Calculated properties

* monoclinic GeSi3O8 (C2/m), +1% isotropic strain within the (100) plane: GGA-PBE longest O bond length in the first coordination shell 1.930 Å, ε_zz (z normal to the (100) plane) -0.907 %
* monoclinic lithium titanium oxide Li2TiO3 (C2/c): PBEsol+U calculated band gap 2.86 eV
* rhombohedral Sn2Ge3Si3 (R3m): DFT-LDA E_f 0.10 eV/atom
* Ru2PtCuAl2 (P4mm): SevenNet-0 (machine-learned potential) (remark: not the ground state) K_0 229 GPa
* cubic magnesium telluride MgTe (F-43m): AM05 average volume per atom 33.8 Å³/atom; vs measured: MgTe (P63mc): volume = 32.42 Å³/atom (diffraction)
* tin magnesium oxide SnMgO2, nanosheet, uniaxial strain ε_xx = +1.5%, x ∥ shortest lattice vector: PW91 calculated band gap 2.49 eV
* SnSi3O8 (C2/m), +2% biaxial strain in the (010) plane, other dimensions held: rigid-ion Morse (force field) strain energy 13.16 meV/atom, direction-averaged in-plane stress σ_ip (positive for tension) 10.78 GPa
* NbMnCoAl (F-43m), -1% biaxial strain in the (001) plane: GGA-PBEsol (remark: without LO-TO splitting) highest phonon wavenumber at q = 0 (without LO–TO splitting) 349 cm-1
* tetragonal Ni3Co4 intermetallic (I4/mmm): MACE-MPA-0 (machine-learned potential) average volume per atom 10.9 Å³/atom
* rhombohedral Sb2MnFeO6 (R3), under uniaxial strain of +3% in the [0001] direction: GGA-PBEsol (remark: doubtful) average DOS within approximately ±0.2 eV of the Fermi level 0.320 states/eV per atom, degree of spin polarisation around E_F -100 %, highest spin magnetic moment among all atomic sites 3.653 Bohr magnetons, strain energy 2.359 meV/atom
* tetragonal TaRuCoAl intermetallic (P4mm), pressure: 2 GPa: GGA-PBEsol average volume per atom 13.5 Å³/atom
* Mn2Fe5Co (Amm2): PET-OMat-S (machine-learned potential) E_f 0.05 eV/atom